Simulation summary

1. K<sub>2</sub>HfF<sub>6</sub> (C2/c), -1% biaxial strain in the (001) plane: DFT-PBEsol d<sub>max</sub> from Hf to its first coordination shell 2.179 Å, strain component in the direction normal to (001) 0.703 %
2. PbSiGe2 (P3m1): DFT-PBEsol average volume per atom 26 Å3/atom
3. ordered Sn<sub>0.5</sub>Ge<sub>0.5</sub> (I-4m2): DFT-PBE (remark: doubtful: it includes the strain energy of another functional's geometry) formation energy 0.2 eV atom⁻¹
4. ZnSiN<sub>2</sub> (P3m1): PET-MAD-S 1.6 (machine-learned potential) lowest optical phonon frequency at Γ (imaginary shown as negative) 180.8 1/cm
5. tetragonal H4 K4 Ni1 Pt1 (P4/mmm): MACE-MPA-0+D3(BJ) (machine-learned potential) shear modulus (VRH average) 9.01 GPa, VRH Young's modulus 23.04 GPa, elastic stiffness coefficient c<sub>11</sub> 28.67 GPa, elastic stiffness coefficient c<sub>12</sub> 17.55 GPa, elastic stiffness coefficient c<sub>13</sub> 7.53 GPa, elastic stiffness coefficient c<sub>33</sub> 34.24 GPa
6. NbMoN<sub>2</sub> (P-3m1): MACE-MPA-0 (machine-learned potential) bulk modulus 384 GPa
7. Cu<sub>2</sub>CrF<sub>5</sub> (C2/c): PBE+U average volume per atom 13 Å3/atom
8. PbCaNb<sub>2</sub>O<sub>6</sub> (P4/mmm): WC average volume per atom 13 Å3/atom
9. FePt (P-6m2): DFT (LDA) D(E) averaged from about 0.2 eV below to about 0.2 eV above E<sub>F</sub> 0.773 states/eV per atom, Fermi velocity averaged over the Fermi surface 4.058 10⁵ m/s, spin polarization near the Fermi level -46.12 %, largest on-site spin moment 2.810 μB; vs experiment: FePt (CuAuI type, P4/mmm): ordered moment 2.8 μB (for Fe, 300 K, atomically ordered)
10. BaPb (Cmcm): TPSS (remark: doubtful) Fermi velocity averaged over the Fermi surface 3.563 10⁵ m/s
11. TiMoCo4 (F-43m): SevenNet-l3i5 (machine-learned potential) formation energy -0.2 eV atom⁻¹
12. CdPbSeTe (P3m1), on the lattice of CdHgSeTe: DFT-PBE average distance from each atom to its closest neighbor 2.768 Å, mean bond length between the Pb site and its 4 nearest neighbours 2.994 Å
13. LaYO2F2 (R3m): SevenNet-0 (machine-learned potential) average volume per atom 15 Å3/atom
14. Sr3HfZr2O9 (P4/mmm): DFT-PBE (remark: doubtful) hole effective mass (harmonic mean over directions) 1.281 m_0
15. IrNiGeSi (Pmc21), +2.4% uniaxial strain along [001]: DFT-PBEsol average volume per atom 14 Å3/atom
16. corundum-type In2O3 (R-3c), +2.25% uniaxial strain along [11-20]: DFT-PBEsol ΔE vs. the undeformed cell 3.608 meV per atom, stress along the uniaxial loading direction (positive for tension) 4.210 GPa
17. In<sub>3</sub>GaAlAs<sub>5</sub> (Cm): SevenNet-l3i5 (machine-learned potential) average volume per atom 27 Å3/atom
18. PtSSe, two-dimensional crystal: DFT (LDA) hole effective mass (harmonic mean over directions) 0.860 m_0
19. BiNbO<sub>4</sub> (Cmmm): HSE06@PBE calculated bandgap 2.7 eV; vs experiment: BiNbO4 (phase not stated): band gap 2.6 eV
20. rutile-type RuO<sub>2</sub>: PET-MAD-S 1.6 (machine-learned potential) average volume per atom 10 Å3/atom; vs experiment: volume 10.45 Å³/atom (diffraction)
21. ordered GaSb<sub>0.25</sub>As<sub>0.75</sub> (P-43m), -3% uniaxial strain along [110]: GFN1-xTB (tight binding) average volume per atom 25 Å3/atom
22. SnWO<sub>5</sub> (I4mm): SevenNet-0 (machine-learned potential) (remark: without LO-TO splitting) ω<sub>max</sub>(Γ) 988 1/cm
23. TaCrCN (R3m): SCAN Fermi velocity averaged over the Fermi surface 6.121 10⁵ m/s, largest on-site spin moment 2.330 μB
24. Y<sub>2</sub>Al<sub>5</sub>GaN<sub>8</sub> (P4/mmm): DFT-PBEsol (remark: without LO-TO splitting) ω<sub>max</sub>(Γ) 816 1/cm
25. CuS (P42/mmc), -1.5% uniaxial strain along [110]: DFT-r2SCAN average strain perpendicular to the loading direction 0.730 %
26. CaMnSn (P4/nmm): WC (remark: not the ground state) D(E) averaged from about 0.2 eV below to about 0.2 eV above E<sub>F</sub> 0.789 states/eV per atom, spin polarization near the Fermi level -18.64 %, largest on-site spin moment 3.299 μB
27. ordered Ge<sub>0.5</sub>Si<sub>2.5</sub>N<sub>4</sub> (I-4), +2% biaxial strain in the (110) plane, other dimensions held: DFT-PBEsol (remark: doubtful) hole effective mass (harmonic mean over directions) 1.352 m_0
28. Zr<sub>2</sub>Fe<sub>3</sub>Ga (P6<sub>3</sub>/mmc), +2.4% biaxial strain in the (10-10) plane: DFT-PBEsol average volume per atom 15 Å3/atom
29. InSbS3, sheet: MACE-MPA-0 (machine-learned potential) lowest optical phonon frequency at Γ (imaginary shown as negative) 31.31 1/cm
30. ordered AlP<sub>0.75</sub>As<sub>0.25</sub> (P-4m2): LDA+SOC conduction-band effective mass 0.31 m_0
31. ordered Ga<sub>2</sub>Se<sub>0.5</sub>Te<sub>2.5</sub> (Cm): rVV10 calculated density 5.739 g/cc, average distance from each atom to its closest neighbor 2.761 Å, lattice constant a 16.27 Å, lattice parameter b 4.047 Å, unit-cell parameter c 8.824 Å, interaxial angle β in the conventional cell 97.16 deg
32. Sc<sub>2</sub>InGaO<sub>6</sub> (P-6m2): DFT-PBEsol (remark: doubtful: it includes the strain energy of another functional's geometry) formation energy -2.6 eV atom⁻¹